Calculated properties

When ZrAu$_{2}$Ga (space group #225) is calculated with GGA-PBEsol, the average volume per atom is 17.8 Å3/atom.
When Sc3CoAl3Si2 (space group P-62m) is calculated with HSE, the average volume per atom is 16.3 Å3/atom.
When RhPSe (space group #198) is calculated with GGA-PBEsol, the average volume per atom is 16.1 Å3/atom.
We ran SCAN+rVV10 on strontium dioxide (space group #15) (pressure: 10 GPa) and found that its average volume per atom is 12.6 Å3/atom. Measurements on SrO2 (I4/mmm) at ambient pressure find a volume of 13.76 Å³/atom (diffraction).
When Ba2Ag3Ga (space group Pmm2) is calculated with HSE, the average volume per atom is 30.1 Å3/atom.
When PtMgIn (space group #216) is calculated with PET-OMat-S (machine-learned potential), the average volume per atom is 21.7 Å3/atom.
We ran HSE on Li$_{4}$ZrS$_{4}$ (space group #121) and found that its average volume per atom is 22.0 Å3/atom.
When η-trimanganese dinitride (space group #139) is calculated with MS-B86bl, the average volume per atom is 10.2 Å3/atom.
We ran GGA-PBEsol on MgZnO$_{2}$ (space group #123) ([110] axis strained uniaxially by +3%) and found that its average volume per atom is 9.7 Å3/atom.
When Mg2NiAg (space group Fm-3m) is calculated with EAM (force field), the average volume per atom is 18.3 Å3/atom.
We ran r2SCAN+D3(BJ) on Ca2Al2Se5 (space group P-3m1) and found that its average volume per atom is 25.6 Å3/atom.
We ran LDA on ScBiS$_{2}$ (space group #15) and found that its average volume per atom is 23.3 Å3/atom.